In the lab, HfPtSn (F-43m) shows a = 6.31 Å (diffraction). We ran rev-vdW-DF2 on HfPtSn (space group F-43m) and found that its cell parameter a is 6.345 Å. Experiment gives As2O3 (P21/c) a = 4.546, b = 13.001 Å (X-ray diffraction, on the paper's own axes). When claudetite I (arsenious oxide) is calculated with DFT (PBEsol), the cell parameter a is 4.511 Å, the cell parameter along the b axis is 12.813 Å, the unit-cell edge length c is 6.724 Å and the angle β between lattice vectors a and c is 126.22 °. When Tl2Hg3S4 (space group C2/c) is calculated with BEEF-vdW (remark: it relaxed far from the starting structure), the cell parameter a is 12.220 Å, the cell parameter along the b axis is 6.857 Å, the unit-cell edge length c is 14.077 Å and the angle β between lattice vectors a and c is 108.70 °. When VCl3 (R-3) is measured, a = 6.045 Å (FeCl3 type, X-ray powder diffraction). When vanadium trichloride (space group No. 148) is calculated with optB88-vdW, the cell parameter a is 5.973 Å and the unit-cell edge length c is 17.240 Å. As measured, EuIn2As2 (P63/mmc) has a = 4.207, c = 17.849 Å (hexagonal, single crystal, 150 K, single-crystal X-ray diffraction). When europium indium arsenide (EuIn2As2) (space group No. 194) is calculated with LAK, the cell parameter a is 4.309 Å and the unit-cell edge length c is 18.294 Å. When tungsten boride (W5B21) (space group No. 176) is calculated with r2SCAN meta-GGA, the cell parameter a is 8.969 Å and the unit-cell edge length c is 6.346 Å. We ran r2SCANh on K2Mo2O7 (space group P-1) and found that its cell parameter a is 6.969 Å, its cell parameter along the b axis is 7.229 Å, its unit-cell edge length c is 7.548 Å, its unit cell angle ∠(b, c) is 82.12 °, its angle β between lattice vectors a and c is 68.36 ° and its interaxial angle gamma is 85.73 °. When inverse spinel magnesium ferrite (space group No. 74) is calculated with B3LYP, the cell parameter a is 5.953 Å, the cell parameter along the b axis is 5.962 Å and the unit-cell edge length c is 8.401 Å. Measurements on LiBa4Ga5Se12 (P-421c) find a = 13.591, c = 6.515 Å (93 K, diffraction). We ran PBE0 on LiBa4Ga5Se12 (space group P-421c) and found that its cell parameter a is 13.735 Å and its unit-cell edge length c is 6.547 Å. Experimentally, Na2Ta4O11 (R-3c) has a = 6.209, c = 36.609 Å (natrotantite). When sodium tantalum oxide (Na2Ta4O11) (space group No. 167) is calculated with revPBE, the cell parameter a is 6.305 Å and the unit-cell edge length c is 37.131 Å. Experiment gives Rb2Cu2TiS4 (P42/mcm) a = 5.605, c = 13.154 Å (153 K, X-ray diffraction). When Rb2Cu2TiS4 (space group P42/mcm) is calculated with vdW-DF-cx, the cell parameter a is 5.544 Å and the unit-cell edge length c is 13.108 Å. As measured, InMnCu2 (Fm-3m) has a = 6.187 Å (Cu2MnAl type). We ran rev-vdW-DF2 on L21 InMnCu2 and found that its cell parameter a is 6.157 Å. Measurements on TiSi2 (Fddd) find a = 4.8, b = 8.27, c = 8.55 Å (quoted from Rosenkranz and Frommeyer, on the paper's own axes). We ran HSE06 hybrid DFT on C54 titanium disilicide and found that its cell parameter a is 4.811 Å, its cell parameter along the b axis is 8.216 Å and its unit-cell edge length c is 8.420 Å. As measured, Pd(IO3)2 (Pbca) has a = 5.839, b = 6.037, c = 15.071 Å (293 K, diffraction, on the paper's own axes). When palladium(II) iodate (space group No. 61) is calculated with vdW-DF-cx, the cell parameter a is 5.730 Å, the cell parameter along the b axis is 5.924 Å and the unit-cell edge length c is 15.093 Å. We ran optB86b-vdW on tetrahydroxydiborane (space group No. 14) and found that its cell parameter a is 7.209 Å, its cell parameter along the b axis is 7.637 Å, its unit-cell edge length c is 6.927 Å and its angle β between lattice vectors a and c is 114.63 °. Experimentally, CaZn2N2 (P-3m1) has a = 3.464, c = 6.01 Å (powder X-ray diffraction). We ran DFT (PBE) on calcium zinc nitride (CaZn2N2) (space group No. 164) and found that its cell parameter a is 3.473 Å and its unit-cell edge length c is 6.039 Å.